Computed values

At the DFT (PBEsol) level, Hf2AgIn (space group P4/mmm, no. 123) shows a bulk elastic modulus of 118 GPa.

At the r2SCAN+SOC level, Sr2Rh3Zn (space group R-3m, no. 166) shows a D(E) averaged from about 0.2 eV below to about 0.2 eV above EF of 0.757 states/eV per atom.

According to DFT (PBEsol), KAgAlGaS4 (space group I-4, no. 82) has an enthalpy of formation of -0.8 eV atom⁻¹.

At the SevenNet-0 (machine-learned potential) level, Li4ZnN2 (space group R-3m, no. 166) shows a C44 of 32.26 GPa, an isotropic Poisson ratio (VRH) of 0.258, a polycrystalline longitudinal sound velocity of 6.639 km s⁻¹, a polycrystalline transverse sound velocity of 3.791 km s⁻¹ and an elastic Debye temperature θD of 572.1 K.

At the DFT (PBEsol) level, KAgZnS2 (space group P2/c) (remark: doubtful: it relaxed to a cell whose proportions differ from the given one's by over 8%) shows a lowest optical phonon frequency at Γ (imaginary shown as negative) of 27.92 cm-1, a direction-averaged optical dielectric constant of 5.171 and a long-wavelength index of refraction (isotropic average) of 2.274.

According to HISS, TiNiGe (space group Pnma, no. 62) ((001) in-plane biaxial strain of +0.75%) has a calculated E_gap of 0.0 eV.

According to DFT-LDA, MnAl (space group Pm-3m) (-1% biaxial strain in the (111) plane) (remark: doubtful) has a strain energy Es of 3.008 meV atom⁻¹.

According to DFT (PBEsol), BaCu2BP (space group I4mm, no. 107) has a lowest optical phonon frequency at Γ (imaginary shown as negative) of 93.04 cm-1, a ρab (phonon-limited, 300 K) of 30.36 micro-ohm cm, a c-axis resistivity due to electron-phonon scattering at 300 K of 83.86 micro-ohm cm, a dimensionless electron–phonon coupling λel-ph of 0.538 and a conduction-electron mean free path at 300 K of 4.138 nm.

At the HSE03 level, Ba2As (space group I4/mmm, no. 139) ((100) in-plane biaxial strain of -1.5%) shows a D(E) averaged from about 0.2 eV below to about 0.2 eV above EF of 0.444 states/eV per atom, a strain energy Es of 4.076 meV atom⁻¹ and an average in-plane stress (tensile positive) of -1.109 GPa.

According to DFT (PBEsol), VTiSn2C4 (space group P3m1, no. 156) (same cell size and shape as HfTiSn2C4) (remark: without LO-TO splitting) has a top zone-centre optical mode of 642 cm-1.

According to DFT (PBEsol), defect chalcopyrite HgAl2Se4 has a volume per atom of 25 Å^3/atom. When HgAl2Se4 (I-4) is measured, the volume is 24.99 Å³/atom (diffraction).

At the r2SCAN meta-GGA level, LiMnO2 (space group P2/c) shows a magnetic moment per atom of 0.0 Bohr magnetons per atom.

At the r2SCAN meta-GGA level, PbMnF6 (space group R-3m, no. 166) shows an enthalpy of formation of -2.7 eV atom⁻¹.

At the HSE06 hybrid DFT level, MgZnZr2Rh2 (space group Imma) shows a calculated E_gap of 0.0 eV.

According to PET-MAD-S 1.6 (machine-learned potential), RaAlInTe4 (space group I222) (remark: without LO-TO splitting) has a top zone-centre optical mode of 302 cm-1.

At the DFT (PBEsol) level, Fr2NbSeI5 (space group I4mm) shows an enthalpy of formation of -1.1 eV atom⁻¹.

At the N12 level, TiSTe (space group P3m1, no. 156) shows a calculated E_gap of 0.0 eV.

According to r2SCAN meta-GGA, Ca3Sr3As4P2 (space group P-62m) (on the lattice of Ba3Sr3As4P2) has an average nearest-neighbor distance of 2.852 Å and an avg. NN distance at the Ca site (6 neighbors) of 3.258 Å.

At the HISS+SOC level, Sc3SeO2 (space group Immm, no. 71) shows a calculated E_gap of 0.0 eV.

According to WC, anatase TiO2 (space group I4_1/amd, no. 141) has a calculated E_gap of 2.1 eV. Experimentally, it has a band gap of 3.2 eV (anatase, bulk).

According to DFT (PBEsol), HgS (space group Pmmn, no. 59) has a bulk elastic modulus of 43 GPa. In experiments on HgS (α (cinnabar), P3121), the bulk modulus is 19.4 GPa (298 K).

According to MS0, TaNbN2 (space group Cmc2_1, no. 36) has a calculated E_gap of 0.0 eV.

According to PET-OMat-S (machine-learned potential), WSi5C6 (space group P3m1, no. 156) has a bulk elastic modulus of 213 GPa.

According to rVV10, ZrS2 (space group R-3m, no. 166) has a lowest optical phonon frequency at Γ (imaginary shown as negative) of 19.93 cm-1.

At the PET-OMat-S (machine-learned potential) level, Cs3Rb3ZnHg2Te3 (space group Imm2, no. 44) shows an enthalpy of formation of -0.7 eV atom⁻¹.

According to PBEsol+DMFT, YCoP2 (space group I-4m2, no. 119) has a maximum long-time d-shell magnetic moment in the paramagnetic phase of 0.216 μ_B, a largest equal-time local magnetic moment of any d shell of 1.363 μ_B and a quasiparticle mass enhancement factor m*/mb of 1.264.

At the DFT (PBEsol) level, Na3VS3Se (space group R3m) shows a calculated smallest direct gap of 1.982 eV.

At the MS-PBEl level, V3C2N (space group Immm, no. 71) ((001) in-plane biaxial strain of +1.5%) shows a D(E) averaged from about 0.2 eV below to about 0.2 eV above EF of 0.626 states/eV per atom.

According to DFT (PBEsol), CuPt2Si (space group C2/m, no. 12) has an avg. NN distance at the Cu site (2 neighbors) of 2.445 Å.

At the DFT (PBEsol) level, SrSnNb2O8 (space group C2/m, no. 12) (remark: without LO-TO splitting) shows a top zone-centre optical mode of 896 cm-1.

According to DFT (PBEsol), BaCo2O6 (space group P-31m) has a D(E) averaged from about 0.4 eV below to about 0.4 eV above EF of 0.539 states/eV per atom, a spin polarisation of the electronic states near the Fermi level of -47.88 %, a Hill-averaged shear modulus GH of 40.32 GPa, an aggregate Young's modulus Y (VRH) of 107.4 GPa, a C11 of 196.5 GPa and a C12 of 97.89 GPa.

According to DFT (PBEsol), CaNi2P2 (space group I4/mmm, no. 139) has a volume per atom of 14 Å^3/atom.